r2SCAN meta-GGA run on W3VS7Se (P3m1), neutral W vacancy (site 3 of 3), 36-atom cell finished: density of states within about 0.4 eV of the Fermi energy = 0.254 states/eV per atom, spin polarization near the Fermi level = -18.46 %, net magnetic moment of the simulation cell (spin only) = 2.94 Bohr magnetons, largest single-site spin moment (m_max) = 0.954 Bohr magnetons
HSE06 hybrid DFT run on intermetallic BaCa3Pd (Pm-3m), Vac_Ba^× center, 40-atom cell, μ_i = μ_i(pure element) (remark: doubtful: it includes the strain energy of another functional's geometry) finished: formation energy E_f = 0.87 eV
HSE03 run on NbSnTe2SSe (Pm) (remark: doubtful: it includes the strain energy of another functional's geometry) finished: E_mix (ref. NbSnS3Se and NbSnTe3Se, both Pm) = 4.648 meV per atom
DFT-LDA run on GaAl4P4As (Imm2) finished: computed direct band gap = 1.245 eV
DFT (PBEsol) run on CaCu3Sn4O12 (Im-3), neutral Cu vacancy, 40-atom cell, from the pure elements finished: formation energy E_f = 2.56 eV
PET-OMat-S (machine-learned potential) run on (001) intermetallic FeCoNi surface (Pnma), 14.9 Å thick film finished: surface energy per unit area = 2.40 J/m^2
DFT (PBEsol) run on (11-20) Ta4C2N surface (R-3m), 7.8 Å thick film finished: work function = 3.81 eV
DFT (PBEsol) run on Au3Sn2Bi2 (C2/m), (110) surface, 12.1 Å film finished: density of states within about 0.2 eV of the Fermi energy = 0.461 states/eV per atom
MACE-MPA-0 (machine-learned potential) run on CaBi2O4 (Fdd2), (010) surface, 8.9 Å film finished: surface energy per unit area = 0.50 J/m^2
DFT (PBEsol) run on intermetallic Fe2Pd6Ag, (001)-oriented film, ~8 Å thick, indexed on the ordered crystal's axes, outermost Fe replaced by Co finished: work function = 4.70 eV
EAM (force field) run on L12 TiNi3 finished: mean atomic volume = 12.2 Å³/atom [lab value: TiNi3 (P63/mmc): volume = 11.67 Å³/atom (diffraction)]
r2SCAN+D3(BJ) run on intermetallic MoSn5 (I4/mcm), Sn_Mo^× center, 24-atom supercell finished: density of states within about 0.4 eV of the Fermi energy = 0.408 states/eV per atom
TM run on intermetallic CrPd4, (001)-oriented film, approximately 8 Å thick (remark: not the ground state) finished: total magnetic moment per atom = 0.68 μ_B/atom
r2SCAN+rVV10 run on calcium titanium rhodium arsenide Ca2TiRh4As3 (P-4m2) finished: density of states within about 0.4 eV of the Fermi energy = 0.560 states/eV per atom
OFR2 run on (010) intermetallic Ir3Zn2Ga surface (Cmmm), 19.1 Å thick film (remark: doubtful: it includes the strain energy of another functional's geometry) finished: surface energy per unit area = 2.07 J/m^2
SOGGA11 run on calcium yttrium silver selenide Ca2YAgSe4 (P2/m), P_Se center (next to 2 Ag, 3 Ca and 1 Y), substituted fraction x = 1/16 (remark: doubtful: the moment doesn't fit the electron count, so bands are partly filled on this k-mesh) finished: net magnetic moment of the simulation cell (spin only) = 0.556 Bohr magnetons, largest single-site spin moment (m_max) = 0.090 Bohr magnetons
PET-OMat-S (machine-learned potential) run on Sn4SSeTe2 (P4mm) finished: mean atomic volume = 29.9 Å³/atom
HSE06 hybrid DFT run on SnClBr (Pnma), Vac_Sn^× center, 24-atom cell, μ_i = μ_i(pure element) (remark: doubtful: it includes the strain energy of another functional's geometry) finished: formation energy E_f = 2.07 eV
r2SCAN meta-GGA run on Ge3Si2C (P3m1) finished: mean atomic volume = 18.0 Å³/atom
HISS run on Ca3SnSe4, (110) film, about 12 Å thick ({100} on the underlying cubic axes) finished: computed bandgap energy = 1.88 eV
HSE06 hybrid DFT run on Mg6Pd2Cu (P-3m1), (11-20) surface, 6.9 Å film finished: work function = 3.87 eV
PBEsol+D3(BJ) run on In5As2Sb3 (Cm), H_i^× center, 30-atom supercell finished: computed occupied-unoccupied gap = 0.000 eV
PET-OMat-S (machine-learned potential) run on Sr3CaPd4Cu2Ge6 (Cm) finished: K_0 = 63 GPa
TM run on YCoAl5 (P4/mmm), Zn substituting for Al (12-fold site), 1 in 20 (remark: doubtful: the k-mesh, or the interpolation on it, may be too coarse) finished: density of states within about 0.4 eV of the Fermi energy = 0.303 states/eV per atom